With PET-OMat-S+D3(BJ) (machine-learned potential), we obtain for Hg2ZnS2Se (P3m1) a B0 of 56 GPa. Calculations on CuAgO (Cmme) with MACE-MPA-0 (machine-learned potential) yield a B0 of 70 GPa. With DFT-PBE, we obtain for MgTiB4 (Immm) a B0 of 197 GPa. With PET-MAD-S 1.6 (machine-learned potential), we obtain for Ga4B2Sb5P (P1) a B0 of 67 GPa. Calculations on CoAuAs2S2 (P21) with MACE-MPA-0 (machine-learned potential) yield a B0 of 111 GPa. Calculations on TiPdSi2 (Pmc2_1) with DFT-PBEsol yield a B0 of 150 GPa. With PBE+D3(BJ), we obtain for In6Te3Se2S (P3m1) a B0 of 26 GPa. With SevenNet-l3i5 (machine-learned potential), we obtain for ScInAl2O6 (R3) a B0 of 193 GPa. Calculations on Mg2VBr6 (P-31m) with DFT-PBEsol yield a B0 of 45 GPa. With DFT (LDA), we obtain for zinc-blende SiGe a B0 of 86 GPa. Calculations on Mg5Al2 (C2/m) with PET-MAD-S 1.6 (machine-learned potential) yield a B0 of 47 GPa. With DFT-PBE, we obtain for chromium(III) tantalate (CrTaO4) (Cmmm) a B0 of 213 GPa. Experiment gives CrTaO4 (alloy, P42/mnm) a bulk modulus of 181 GPa.